Simulation summary

With DFT (LDA), we obtain for rhombohedral BiSnSbSe$_{4}$ (space group R3m, #160) a ΔE$_{f}$ of -0.13 eV atom⁻¹.
With DFT-PBE, we obtain for K3RbSeO4 (space group R3m) a ΔE$_{f}$ of -1.15 eV atom⁻¹.
With DFT (LDA), we obtain for K2SnWF12 (space group Cmmm) a ΔE$_{f}$ of -2.89 eV atom⁻¹.
With DFT-PBE, we obtain for monoclinic AlGa$_{2}$InAs$_{4}$ (space group Cm, #8) a ΔE$_{f}$ of -0.33 eV atom⁻¹.
Calculations on orthorhombic WNbSi$_{4}$ (space group Amm2, #38) with DFT-r2SCAN yield a ΔE$_{f}$ of -0.11 eV atom⁻¹.
Calculations on CsRbSnBr6 (space group F-43m) with DFT-PBE yield a ΔE$_{f}$ of -1.33 eV atom⁻¹.
With DFT (LDA), we obtain for orthorhombic TlYGe (space group Cmcm, #63) a ΔE$_{f}$ of -0.48 eV atom⁻¹.
With PET-OMAD-S (machine-learned potential), we obtain for orthorhombic SnCu$_{6}$Ge (space group Pmm2, #25) a ΔE$_{f}$ of -0.02 eV atom⁻¹.
Calculations on W3MoO12 (space group R-3) with DFT-r2SCAN (remark: doubtful: it includes the strain energy of another functional's geometry) yield a ΔE$_{f}$ of -2.16 eV atom⁻¹.
Calculations on rhombohedral HgSnSeTe (space group R3m, #160) with optB88-vdW (remark: doubtful: it includes the strain energy of another functional's geometry) yield a ΔE$_{f}$ of -0.21 eV atom⁻¹.
With DFT-PBEsol, we obtain for TaWMo2P4 (space group Pmm2) (remark: doubtful: it includes the strain energy of another functional's geometry) a ΔE$_{f}$ of -0.74 eV atom⁻¹.
Calculations on monoclinic In$_{3}$Ga$_{2}$ScN$_{6}$ (space group C2/m, #12) with SevenNet-0 (machine-learned potential) yield a ΔE$_{f}$ of -0.20 eV atom⁻¹.
Calculations on orthorhombic Sn$_{4}$AlCr$_{2}$Ti$_{4}$ (space group Immm, #71) with DFT-PBE yield a ΔE$_{f}$ of -0.09 eV atom⁻¹.
Calculations on PbMgSSe (space group P4/mmm) with LAK (remark: doubtful: it includes the strain energy of another functional's geometry) yield a ΔE$_{f}$ of -0.86 eV atom⁻¹.
With SevenNet-0 (machine-learned potential), we obtain for orthorhombic NiTiGeSi (space group Pmn2$_{1}$, #31) a ΔE$_{f}$ of -0.47 eV atom⁻¹.
Calculations on trigonal Pb$_{3}$MgSe$_{2}$Te$_{2}$ (space group P3m1, #156) with DFT (LDA) (remark: doubtful: it includes the strain energy of another functional's geometry) yield a ΔE$_{f}$ of -0.39 eV atom⁻¹.
With DFT (LDA), we obtain for monoclinic NiPt$_{3}$Ge$_{2}$Si$_{2}$ (space group Pm, #6) (remark: doubtful: it includes the strain energy of another functional's geometry) a ΔE$_{f}$ of -0.57 eV atom⁻¹.
Calculations on trigonal In$_{3}$Sc$_{2}$YN$_{6}$ (space group P3m1, #156) with DFT (LDA) (remark: doubtful: it includes the strain energy of another functional's geometry) yield a ΔE$_{f}$ of -1.14 eV atom⁻¹.
When Ge3N4 (phase not stated) is measured, the formation enthalpy is -65.3 kJ/mol (298 K). Calculations on phenacite-type germanium(IV) nitride (input structure in space group P63/m) with DFT-PBEsol yield a ΔE$_{f}$ of -0.14 eV atom⁻¹.
When NiPt (P4/mmm) is measured, the formation enthalpy is -19 kJ/mol (298 K, calorimetry). Calculations on NiPt (space group P2) with MACE-MPA-0 (machine-learned potential) yield a ΔE$_{f}$ of -0.06 eV atom⁻¹.
Calculations on monoclinic FeV$_{2}$Na$_{3}$O$_{6}$ (space group C2/m, #12) with PBE+U yield a ΔE$_{f}$ of -2.17 eV atom⁻¹.
Calculations on monoclinic Au$_{2}$LiPt (space group P2/m, #10) with MACE-MPA-0 (machine-learned potential) yield a ΔE$_{f}$ of -0.28 eV atom⁻¹.
Calculations on monoclinic MnSb$_{2}$Se$_{4}$ (space group C2/m, #12) (ferromagnetic) with DFT-r2SCAN (remark: doubtful: it includes the strain energy of another functional's geometry) yield a ΔE$_{f}$ of -0.46 eV atom⁻¹.
With PBE+U, we obtain for BaSr2V2O6 (space group C2/m) a ΔE$_{f}$ of -2.81 eV atom⁻¹.